| formula | symmetry | case | theory | result | observed |
|---|---|---|---|---|---|
| delafossite LaCuO2 | R-3m | +2% uniaxial strain along [11-20] | HSE06 hybrid DFT | volume per atom 18.2 Å³ per atom | unstrained LaCuO2 (R-3m): volume 18.10 Å³/atom (diffraction) |
| Mg2CdZn2Te5 | Imm2, orthorhombic | - | DFT (PBEsol) | softest optical mode frequency at q = 0 (negative if unstable) 29.99 cm-1; orientationally averaged electronic relative permittivity ε_r,∞ 7.470; Tr(κ_L)/3 at room temperature 5.031 W m⁻¹ K⁻¹; average lattice thermal conductivity of the isotopically pure crystal at room temperature 5.149 W m⁻¹ K⁻¹; orientationally averaged refractive index in the long-wavelength limit 2.733 | - |